Simulation summary

According to r2SCAN+U+rVV10, NbVBr2Cl2 (space group P-1) has a magnetic moment of 0.00 Bohr magnetons per atom.

According to r2SCAN, ScNiB4 (space group Cmmm) has a magnetic moment of 0.00 Bohr magnetons per atom.

At the r2SCAN level, Ca3AsN (space group Pm-3m) shows a calculated density of 3.26 g/cm3, a formation energy with respect to competing phases of 6 meV/atom and a crystal binding energy relative to isolated atoms of 4.07 eV/atom.

According to r2SCAN, MnCdS2 (space group Pna21) has a maximum atomic magnetic moment μ_max of 4.15 μB, a volume magnetization μ_0M of 0.00 T and an energy advantage of parallel spin alignment over the best alternative arrangement of -97 meV per magnetic atom.

According to r2SCAN, BeIr3Ni2 (space group P4/mmm) has a mean atomic volume of 11.9 Å^3/atom.

According to r2SCAN, Li4Sr3Ge2N6 (space group C2/m) has a shear modulus μ of 59 GPa and an E-modulus of 146 GPa.

At the HSE06 level, LiNaS (space group P4/nmm) shows a calculated E_g^dir of 4.28 eV.

Measurements on Sn3Sr5 (I4/mcm) find a volume of 36.60 Å³/atom (diffraction). According to r2SCAN, Sn3Sr5 (space group I4/mcm) has a mean atomic volume of 38.1 Å^3/atom.

In experiments on SnSe2 (P-3m1), the band gap is 1.0 eV (n-type). According to HSE06, CdI2-type SnSe2 has a calculated E_gap of 1.30 eV.

At the r2SCAN level, ordered Cs0.5K0.5RhTe2 (space group R-3m) shows an enthalpy of formation of -0.72 eV/atom.

At the PBEsol level, Fe10Zr10Si10H9 (space group P-4) shows an enthalpy of formation of -0.73 eV/atom.

According to PBEsol, SnCuPd2 (space group Fm-3m) (compare: mixture) has a volume calculated with the PBEsol functional of 15.10 Å^3/atom and an E_f (PBEsol) of -0.414 eV/atom.

According to PBE, ordered Zr0.5Ti0.5Co2 (space group R-3m) has an enthalpy of formation of -0.32 eV/atom.

In experiments on CsPb2Cl5 (I4/mcm), the volume is 30.19 Å³/atom (223 K, diffraction). At the PBE level, tetragonal CsPb2Cl5 (space group I4/mcm) shows a mean atomic volume of 32.8 Å^3/atom.

At the the learned potential PET-OMATPES level, Al4PtNi (space group I41/amd) shows an energy difference E(lowest other structure found) − E(crystal) of -4 meV/atom.

According to PBE, V2MnO6 (space group C2/m) has a magnetic moment of 0.00 Bohr magnetons per atom.